Simulation summary

With HSE12s, we obtain for orthorhombic intermetallic Co3Pd4Ni (Pmm2) (uniaxial strain ∥ [010]: +0.5%) a density of states within about 0.2 eV of the Fermi energy of 0.333 states/eV per atom, a spin polarisation near the Fermi level of -38.27 % and a largest local spin magnetic moment μ_spin of 2.659 Bohr magnetons.
With hybrid DFT (HSE06), we obtain for tetragonal yttrium iridium indium germanide Y2Ir4InGe3 (P-4m2) a ΔHf of -0.8 eV per atom.
With MACE-MPA-0 (machine-learned potential), we obtain for rhombohedral CuCN2 (R-3m) (uniaxial strain ∥ [0001]: -4.5%) a volume per atom of 10 Å³/atom. In experiments on unstrained CuCN2 (Cmcm), the volume is 10.86 Å³/atom (diffraction).
Calculations on monoclinic hafnium tin platinum sulfide HfSnPt2S8 (C2/c) with LAK (remark: doubtful: it includes the strain energy of another functional's geometry) yield an energy difference ΔE with respect to the C2/m arrangement having 67% dissimilar-atom pairs of -7.523 meV atom⁻¹.
Calculations on vacancy-ordered double perovskite Rb2SnCl6 with BLYP yield a bulk modulus B of 9 GPa.
With DFT (r2SCAN), we obtain for tetragonal intermetallic ScTaPd6 (P4/mmm) a volume per atom of 15 Å³/atom.
Calculations on tetragonal Cs2OsCl2Br4 (I4/mmm) with DFT (r2SCAN) yield a ΔHf of -1.3 eV per atom.
With BEEF-vdW, we obtain for orthorhombic intermetallic Ni3PtAg5 (Imm2) (ferromagnetic (100) sheets with alternating magnetization) (remark: doubtful: it includes the strain energy of another functional's geometry) a relative energy E_rel (FM-initialized state taken as zero) of 1.38 meV per Ni atom.
With SOGGA, we obtain for cubic intermetallic MgFeIr2 (Fm-3m) a min. optical phonon freq. at Γ (imag. as negative) of 149.4 1/cm.
Calculations on tetragonal HfSiO4 (P-4m2) with DFT (PBEsol) yield a ΔHf of -2.8 eV per atom. When HfSiO4 (hafnon (zircon structure), I41/amd) is measured, the formation enthalpy is -2050.6 kJ/mol (298 K, drop solution calorimetry).
Calculations on 4H-Ge (P63/mmc) (+3% uniaxial strain along [0001]) with SOGGA yield an E(ε) − E(0) of 7.877 meV atom⁻¹ and a uniaxial stress (tension positive) of 3.960 GPa.
Calculations on Zn2Si2P3Sb (C2) with hybrid DFT (HSE06) (remark: doubtful: it includes the strain energy of another functional's geometry) yield a ΔHf of -0.2 eV per atom.